Calculated properties

- TaCo₂Al₅ (I4/mmm): DFT (PBEsol) lowest optical phonon at the zone centre (negative if imaginary) 134.3 cm⁻¹
- Pt3AgCu2Al2 (Pmmm): MACE-MPA-0 (machine-learned potential) volume 14 Å³ per atom
- Hf4Si2CN (P-3m1): MACE-MPA-0 (machine-learned potential) bulk modulus 157 GPa
- LiH₃O₂ (C2/m), -0.75% biaxial strain in the (001) plane: r2SCAN+D3(BJ) electron effective mass 0.55 electron masses
- cubic perovskite TlMnF₃, +2% uniaxial strain along [001]: mBJ largest spin moment on one atom 4.603 μB; vs experiment: unstrained TlMnF3 (Pm-3m): ordered moment 4.9 μB (for Mn, neutron powder diffraction)
- Hf₂TiVO₈ (Pmm2), +1.6% uniaxial strain along [010]: DFT-LDA computed band gap 0.0 eV
- Cd5Hg2STe6 (Cm), -2.4% biaxial strain in the (001) plane: optPBE-vdW (remark: doubtful: the gap is so narrow that the bands may be crossed or inverted) computed smallest direct gap 0.088 eV
- BaCdBiBr (P4/nmm): r2SCAN meta-GGA (remark: without LO-TO splitting) highest zone-center phonon 145 cm⁻¹
- TiSiO₄ (Cmmm): DFT-LDA volume 9 Å³ per atom
- Mg2NiO3 (P-3m1): r2SCAN meta-GGA computed band gap 2.6 eV
- Cs₄CdZnGe₂ (C2/m), -3% biaxial strain in the (001) plane: HSE06 hybrid DFT computed smallest direct gap 0.914 eV
- C2H6Br2SSe (P21/c): HSE06+D3(BJ) computed smallest direct gap 3.410 eV
- TlNiAlF₆ (P312), +2.4% biaxial strain in the (0001) plane: r2SCAN meta-GGA largest spin moment on one atom 1.765 μB, energy relative to the unstrained cell 5.407 meV/atom, mean in-plane stress, positive in tension 2.627 GPa
- WReTe₄ (Cmm2): rev-vdW-DF2 volume 27 Å³ per atom
- B6P3BiSb2 (P3m1): WC density of states within about 0.4 eV of the Fermi level 0.061 states/eV per atom
- Al3B3Sb4As2 (P3m1), -1.6% biaxial strain in the (0001) plane: PET-OMAD-S (machine-learned potential) volume 21 Å³ per atom